Simulation summary

HSE06@PBE run on zincblende gallium mononitride (110), 9.5-Å-thick slab finished: electron affinity = 3.85 eV; vs lab value: GaN (P63mc): electron affinity = 4.1 eV
PBE run on GeO₃Ti, two-dimensional (2D) nanosheet finished: electron affinity = 3.89 eV
HSE06 run on Ga2Al3PSb4 (R3m), (11-20) surface, 8.5 Å film finished: electron affinity = 3.86 eV
HSE06 run on Al₂GaSb₃ (112̄0) (P3m1, no. 156), 8.7-Å-thick slab finished: electron affinity = 3.96 eV
PBE run on ordered In₀.₅Ga₀.₅Sb (112̄0) (P3m1, no. 156), 11.1-Å-thick slab finished: electron affinity = 3.63 eV
HSE06@PBE run on α-arsenic(III) telluride (C2/m, no. 12), two-dimensional (2D) nanosheet, N = 2 layers finished: electron affinity = 4.03 eV
HSE06@PBE run on BrIn₂P (100) (Pmn2₁, no. 31), 8.3-Å-thick slab finished: electron affinity = 4.22 eV
PBE run on BaTa₂O₆ (barium metatantalate) (Pbam, no. 55), (100) surface, 12.2-Å-thick slab finished: electron affinity = 3.05 eV
PBEsol run on SnS (stannous sulfide) (Pnma, no. 62), (010) surface, 8.0-Å-thick slab finished: electron affinity = 4.06 eV; vs lab value: SnS (Pnma): electron affinity = 3.65 eV (single crystal, 300 K, XPS and IPES)
PBE+D3 run on ordered In₀.₅Al₀.₅N (010) (Pna2₁, no. 33), 10.0-Å-thick slab finished: electron affinity = 4.21 eV
PBEsol+D3(BJ) run on Cd3SSeTe (P3m1), (11-20) surface, 4.4 Å film finished: electron affinity = 3.81 eV
rev-vdW-DF2 run on ordered PtS₀.₅Se₁.₅ (P2/m, no. 10), two-dimensional (2D) nanosheet, number of layers: 1 finished: electron affinity = 4.63 eV
PBEsol run on ordered Mg₀.₅Cd₀.₅Te (112̄0) (R3m, no. 160), 11.4-Å-thick slab finished: electron affinity = 3.77 eV
PBE run on CN₄Si₂ (010) (P2₁/m, no. 11), 4.1-Å-thick slab finished: electron affinity = 4.78 eV
PBE run on Cl₁₈GeSi₂Zn₃, two-dimensional (2D) nanosheet finished: electron affinity = 5.18 eV
LDA run on alpha-germanium(II) selenide (Pnma, no. 62), two-dimensional (2D) nanosheet, N = 3 layers finished: electron affinity = 3.81 eV; vs lab value: GeSe (Pnma): electron affinity = 4.27 eV (ionisation energy less the band gap)
HSE06+D3(BJ) run on rock-salt SrTe (Fm-3m), (110) surface, 11.9 Å film finished: electron affinity = 2.38 eV; vs lab value: SrTe (Fm-3m): electron affinity = 2.4 eV (temperature dependence of conductivity and thermionic emission)
HSE06 run on ordered InP₀.₅As₀.₅ (112̄0) (R3m, no. 160), 10.6-Å-thick slab finished: electron affinity = 3.88 eV
PBE run on wurtzite AlP (P63mc), (10-10) surface, 13.4 Å film finished: electron affinity = 3.93 eV
PBEsol run on PbSe₂Sn (100) (P4/nmm, no. 129), 6.5-Å-thick slab finished: electron affinity = 4.09 eV
RPBE+D3 run on ordered As₂S₁.₅Se₁.₅, neutral vacancy on the sulfur sublattice (V_S) (site 2 of 3) in a sheet, supercell of 30 atoms (remark: doubtful) finished: electron affinity = 4.26 eV
AM05 run on In2GaAlN4 (Cm), (010) surface, 8.4 Å film finished: electron affinity = 4.34 eV
PBE run on B₅CLa (110) (P4mm, no. 99), 5.9-Å-thick slab finished: electron affinity = 4.42 eV
PBE+D3(BJ) run on CuPt-ordered GaAlAs2 (R3m), (11-20) surface, 4.1 Å film finished: electron affinity = 3.68 eV
PBEsol run on BSb (F-43m), (110) surface, 3.7 Å film finished: electron affinity = 4.16 eV
r2SCAN run on SnO₂ (tin(IV) oxide) (P4₂/nmc, no. 137), (100) surface, 10.8-Å-thick slab finished: electron affinity = 6.21 eV; vs lab value: SnO2 (P42/mnm): electron affinity = 4.8 eV
PBE run on zincblende Si₀.₅Ge₀.₅ (110) (F4̄3m, no. 216), slab thickness 15.7 Å, H-passivated finished: electron affinity = 3.56 eV
PBE run on ordered Cs₀.₅Na₀.₅F (112̄0) (R3̄m, no. 166), 5.7-Å-thick slab finished: electron affinity = 1.06 eV
HSE06 run on AsGa₃PSb (112̄0) (P3m1, no. 156), 4.1-Å-thick slab finished: electron affinity = 3.47 eV
PBEsol run on ordered In₀.₈Ga₀.₂Sb (112̄0) (R3m, no. 160), 4.6-Å-thick slab finished: electron affinity = 3.80 eV
HSE06@PBE run on GaAs (gallium monoarsenide), (110) surface, 4.0-Å-thick slab finished: electron affinity = 3.42 eV; vs lab value: electron affinity = 4.07 eV (single crystal, (110) face, photoelectric threshold minus gap)
PBE run on HfSiO₄ (hafnium(IV) silicate) (Cmmm, no. 65), (010) surface, 6.6-Å-thick slab finished: electron affinity = 5.15 eV